rock-salt sodium fluoride in Fm-3m, #225, +0.75% (111) biaxial strain
functional: GW (G0W0 from PBE)
calculated bandgap energy: 10.54 eV
experimental value: unstrained NaF (Fm-3m): band gap = 11.5 eV

Hf3 N6 Nb2 Ti1 in C2/m, #12
functional: GGA-PBE
V/N: 11.1 Å^3/atom

Ge1 Ti1 in P6_3/mmc, #194
functional: GGA-PBEsol
density of states N(E) averaged over approximately EF ± 0.2 eV: 0.271 states/eV per atom

alpha-quartz germanium(IV) oxide, ε_biax = +3% in the (0001) plane, all other strains zero
functional: GGA-PBEsol
softest optical mode frequency at q = 0 (negative if unstable): 104.7 cm⁻¹
mean electronic dielectric constant ε∞: 3.074
static refractive index n(0) averaged over directions: 1.753
ne − no: 0.021
experimental value: unstrained GeO2 (P42/mnm): electronic permittivity = 4.4 (along c); unstrained GeO2 (hexagonal, P3121): size of the birefringence = 0.04; unstrained GeO2 (quartz, P3121): refractive index = 1.735

As1 Br1 V1, free-standing 2D crystal, constrained to the TaAsBr lattice
functional: GGA-PBE
density of states N(E) averaged over approximately EF ± 0.2 eV: 1.040 states/eV per atom
spin polarisation of the electronic states near the Fermi level: -18.20 %
largest local magnetic moment (spin contribution): 0.174 Bohr magnetons

CoAs2 (cobalt diarsenide) in Pnnm, #58, +2% axial strain in the [100] direction
functional: GGA-PBE
unit-cell parameter a: 5.222 Å
lattice parameter b: 5.897 Å
length of lattice vector c: 3.080 Å
density: 7.310 g/cc
average nearest-neighbor distance ⟨dNN⟩: 2.361 Å
minimum first-shell coordination distance d_min of Co: 2.361 Å
experimental value: unstrained CoAs2 (safflorite, orthorhombic, Pnnm): density = 7.2 g/cm³ (mineral, specific gravity)

Fe5 Ge2 Mn1 Sn2 in Cm, #8, +2% axial strain in the [100] direction
functional: GGA-PBE
V/N: 15.1 Å^3/atom

Ge1 Si1 Sn1 in C2/m, #12
functional: DFT-LDA
remark: doubtful: it includes the strain energy of another functional's geometry
E_f: 0.07 eV/atom

Li2TaNbO6 in Pmm2
functional: HSE06@PBE
calculated bandgap energy: 4.44 eV

Pb2ZrSnO6 in R3m
functional: HSE06@PBE
calculated smallest direct gap: 4.519 eV

CaF2-type cobalt disilicide
functional: r²SCAN
density of states N(E) averaged over approximately EF ± 0.2 eV: 0.319 states/eV per atom
average vF: 7.968 10⁵ m/s

LaFeO3 (lanthanum iron oxide) in R-3c, #167
functional: GGA-PBE
density of states N(E) averaged over approximately EF ± 0.2 eV: 0.538 states/eV per atom
spin polarisation of the electronic states near the Fermi level: -63.34 %
largest local magnetic moment (spin contribution): 2.507 Bohr magnetons
experimental value: LaFeO3 (Pnma): ordered moment = 4.6 μB (for Fe)

wurtzite CdSe in P63mc
functional: PW91
V/N: 29.5 Å^3/atom
experimental value: volume = 28.05 Å³/atom (diffraction)

Cd2 Se1 Te1 in R3m, #160
functional: GGA-PBEsol
V/N: 31.7 Å^3/atom

Mg1 O5 Zn4 in R3m, #160
functional: SevenNet-0 (machine-learned potential)
softest optical mode frequency at q = 0 (negative if unstable): 56.87 cm⁻¹

Mo1 Se1 Te1 in P-6m2, #187
functional: PBE+D3(BJ)
directional harmonic mean hole mass ⟨1/mh*⟩⁻¹: 0.786 m0
G_VRH: 41.42 GPa
E_Hill: 98.50 GPa
second-order elastic constant C11: 161.0 GPa
second-order elastic constant C12: 35.01 GPa

Cu2 S1 Se1 in P3m1, #156, +1.5% axial strain along [0001] at fixed cross-section
functional: GGA-PBE
average nearest-neighbor distance ⟨dNN⟩: 2.317 Å
minimum first-shell coordination distance d_min of S: 2.250 Å
longest center-to-vertex distance in the S coordination polyhedron: 2.422 Å

Hf1 O6 Sr2 Zr1 in Fm-3m, #225
functional: MACE-MPA-0 (machine-learned potential)
remark: without LO-TO splitting
highest phonon wavenumber at q = 0 (without LO–TO splitting): 821 cm⁻¹

Na1 O2 V1 in C2/m, #12, +1.6% (100) biaxial strain
functional: GGA-PBEsol
unit-cell parameter a: 5.032 Å
lattice parameter b: 2.951 Å
length of lattice vector c: 5.789 Å
density: 4.312 g/cc
average nearest-neighbor distance ⟨dNN⟩: 2.099 Å
minimum first-shell coordination distance d_min of Na: 2.337 Å
experimental value: Na1 O2 V1 (C2/m): a = 5.176, b = 3.008, c = 5.634 Å (powder, 91.5 K, diffraction, on the paper's own axes)

LuRu3C in Pm-3m, +2.4% biaxial strain in the (110) plane, other dimensions held
functional: r²SCAN
density of states N(E) averaged over approximately EF ± 0.2 eV: 0.610 states/eV per atom
strain energy per atom: 26.88 meV atom⁻¹
mean in-plane stress (negative in compression): 12.16 GPa

S3 Se1 Sn4 Te4 in P3m1, #156, [11-20]–[1-100] shear strain: +3.6%
functional: PBE+D3(BJ)
average nearest-neighbor distance ⟨dNN⟩: 2.754 Å
minimum first-shell coordination distance d_min of Te: 2.922 Å
longest center-to-vertex distance in the Te coordination polyhedron: 2.944 Å

MgAgSb in F-43m, -1.2% biaxial strain in the (001) plane
functional: MACE-MPA-0 (machine-learned potential)
remark: without LO-TO splitting
highest phonon wavenumber at q = 0 (without LO–TO splitting): 155 cm⁻¹

Al1 Cu2 Pt1 in R-3m, #166
functional: PET-OMat-S (machine-learned potential)
V/N: 13.7 Å^3/atom

Mg2CdSn5Se8 in Pm, +0.8% biaxial strain in the (001) plane
functional: rev-vdW-DF2
strain energy per atom: 0.429 meV atom⁻¹
mean in-plane stress (negative in compression): 0.350 GPa